First-principles data

r2SCAN+rVV10 run on CdGaSbS (space group R3m, rhombohedral) finished: volume = 26.8 Å³ per atom
r2SCAN run on CuHgPS4 (space group Pna21, orthorhombic) finished: volume = 21.4 Å³ per atom
r2SCAN run on Ba2Ag(PO4)2 (space group C2/m, monoclinic) finished: volume = 16.7 Å³ per atom
r2SCANh run on Ba6SrCuSn8O24 (space group Amm2, orthorhombic) finished: volume = 13.8 Å³ per atom
HSE06 run on Li3TaO4 (space group P2/c, monoclinic) finished: volume = 9.3 Å³ per atom; vs measured: volume 9.40 Å³/atom (diffraction)
r2SCAN+rVV10 run on GdAg8Hg16B7Se32 (space group P-4, tetragonal) finished: volume = 24.3 Å³ per atom
r2SCAN run on ScTaGe4 (space group Amm2, orthorhombic) finished: volume = 17.3 Å³ per atom
r2SCAN run on Cu27Se16 (space group Pmm2, orthorhombic) finished: volume = 16.9 Å³ per atom
r2SCAN run on Nb2Co3Al (space group P63/mmc, hexagonal) finished: volume = 13.8 Å³ per atom
r2SCAN run on NaLiSr4Co16Al12Si4 (space group P4/mmm, tetragonal) finished: volume = 15.9 Å³ per atom
r2SCAN run on perovskite CaRhO3 finished: volume = 11.3 Å³ per atom
r2SCAN+rVV10 run on Ca2Y2O5 (space group P63mc) finished: volume = 13.9 Å³ per atom
r2SCAN run on BaTb2O4 (space group Pnma, orthorhombic) finished: volume = 15.8 Å³ per atom
HSE06 run on CaLa5Si12ON21 (space group P1, triclinic) finished: volume = 12.5 Å³ per atom
r2SCAN+rVV10 run on KLiSi10O21 (space group P2/c, monoclinic) finished: volume = 13.0 Å³ per atom
r2SCAN run on ordered In0.25Al0.75P (space group Pmc21, orthorhombic) finished: volume = 21.7 Å³ per atom
r2SCAN run on Ni3Pt4Al (space group P4/mmm, tetragonal) finished: volume = 13.3 Å³ per atom
r2SCAN run on PtZnAl4As4 (space group I-4) finished: volume = 22.5 Å³ per atom
r2SCAN run on Ti3Os2SnO (space group Fd-3m, cubic) finished: volume = 14.6 Å³ per atom
r2SCAN+rVV10 run on Cs5Na6Sc36In27Te74 (space group R3, rhombohedral) finished: volume = 30.8 Å³ per atom
r2SCAN run on SrMg9Pd3 (space group C2/m, monoclinic) finished: volume = 20.7 Å³ per atom
r2SCAN run on Zn16In2O19 (space group Immm, orthorhombic) finished: volume = 11.6 Å³ per atom
r2SCAN+rVV10 run on BaAg2GeS4 (space group I222, orthorhombic) finished: volume = 23.3 Å³ per atom; vs measured: BaAg2GeS4 (I-42m): volume 23.36 Å³/atom (diffraction)
r2SCAN+rVV10 run on AgCuZnGeO4 (space group I-4, tetragonal) finished: volume = 12.5 Å³ per atom